Computed values

Measurements on unstrained BP (zinc blende, F-43m) find a highest zone-centre phonon of 794 cm⁻¹ (300 K, Raman scattering). With r2SCAN, we obtain for cubic boron phosphide (-2% [110] uniaxial strain) (remark: without LO-TO splitting) a highest-frequency Γ mode without LO–TO splitting of 842 cm^-1.

Calculations on tetragonal Sr2EuAl in P4mm, tetragonal with HSE06 (remark: without LO-TO splitting) yield a highest-frequency Γ mode without LO–TO splitting of 176 cm^-1.

Calculations on LaScNi2Sn2 in P-3m1 (at 2 GPa) with HSE06 (remark: without LO-TO splitting) yield a highest-frequency Γ mode without LO–TO splitting of 240 cm^-1.

With PBEsol, we obtain for hexagonal Zn4InGaO7 in P6_3/mmc, hexagonal (-2.4% isotropic strain within the (11-20) plane) (remark: without LO-TO splitting) a highest-frequency Γ mode without LO–TO splitting of 645 cm^-1.

With r2SCAN, we obtain for cubic CrMn2Ni in Fm-3m, cubic (remark: without LO-TO splitting) a highest-frequency Γ mode without LO–TO splitting of 274 cm^-1.

Calculations on tetragonal Pt2Si (diplatinum silicide) in I4/mmm, tetragonal (-1.2% isotropic strain within the (100) plane) with r2SCAN (remark: without LO-TO splitting) yield a highest-frequency Γ mode without LO–TO splitting of 342 cm^-1.

With r²SCAN+D3(BJ), we obtain for rhombohedral Y2CBr2 in R-3m, rhombohedral (remark: without LO-TO splitting) a highest-frequency Γ mode without LO–TO splitting of 516 cm^-1.

Calculations on cubic TiPtCuIn in F-43m, cubic with PBEsol (remark: without LO-TO splitting) yield a highest-frequency Γ mode without LO–TO splitting of 198 cm^-1.

Calculations on PtRhSi in F-43m with HSE06 (remark: without LO-TO splitting) yield a highest-frequency Γ mode without LO–TO splitting of 356 cm^-1.

Calculations on triclinic GaBr2Cl in P1, triclinic with r²SCAN+D3(BJ) (remark: without LO-TO splitting) yield a highest-frequency Γ mode without LO–TO splitting of 281 cm^-1.

Calculations on GaNbO4 in C2/m (+0.75% biaxial strain in the (001) plane) with PBEsol (remark: without LO-TO splitting) yield a highest-frequency Γ mode without LO–TO splitting of 903 cm^-1.

Calculations on monoclinic Si2S3O in C2, monoclinic (+1% isotropic strain within the (010) plane) with r2SCAN (remark: without LO-TO splitting) yield a highest-frequency Γ mode without LO–TO splitting of 958 cm^-1.

Calculations on tetragonal CaScRh2 in P4/mmm, tetragonal with PET-OMat-S (machine-learned potential) (remark: without LO-TO splitting) yield a highest-frequency Γ mode without LO–TO splitting of 259 cm^-1.

With PBEsol, we obtain for Sc2S3 in R-3c (remark: without LO-TO splitting) a highest-frequency Γ mode without LO–TO splitting of 344 cm^-1.

With MACE-MPA-0 (machine-learned potential), we obtain for MgLaGe2 in P4/mmm (remark: without LO-TO splitting) a highest-frequency Γ mode without LO–TO splitting of 202 cm^-1.

Calculations on trigonal In2Ga4PAs5 in P3m1, trigonal with r2SCAN (remark: without LO-TO splitting) yield a highest-frequency Γ mode without LO–TO splitting of 360 cm^-1.

Calculations on rhombohedral Mg3Pd3In in R-3m, rhombohedral with PBEsol (remark: without LO-TO splitting) yield a highest-frequency Γ mode without LO–TO splitting of 296 cm^-1.

With HSE06, we obtain for phi-AgIn2 (pressurized to 1 GPa) (remark: without LO-TO splitting) a highest-frequency Γ mode without LO–TO splitting of 182 cm^-1.

With PET-OMAD-S (machine-learned potential), we obtain for tetragonal Ta3ZrW2 in P4/mmm, tetragonal (+2% [001] uniaxial strain) (remark: without LO-TO splitting) a highest-frequency Γ mode without LO–TO splitting of 180 cm^-1.

With r2SCAN, we obtain for orthorhombic PtNi5 in Cmmm, orthorhombic (with the lattice vectors of CoNi5) (remark: without LO-TO splitting) a highest-frequency Γ mode without LO–TO splitting of 326 cm^-1.

Calculations on monoclinic PdPtAuCu2 in Cm, monoclinic (pressurized to 10 GPa) with EAM (force field) (remark: without LO-TO splitting) yield a highest-frequency Γ mode without LO–TO splitting of 224 cm^-1.

Calculations on hexagonal ordered W0.25Mo0.75S2 in P-6m2, hexagonal with LDA (remark: without LO-TO splitting) yield a highest-frequency Γ mode without LO–TO splitting of 476 cm^-1.

Calculations on tetragonal Li2ZnSnS4 in I-42m, tetragonal with PBEsol (remark: without LO-TO splitting) yield a highest-frequency Γ mode without LO–TO splitting of 388 cm^-1.

Calculations on rhombohedral Pd3B2 in R-3c, rhombohedral with PET-OMAD-S (machine-learned potential) (remark: without LO-TO splitting) yield a highest-frequency Γ mode without LO–TO splitting of 587 cm^-1.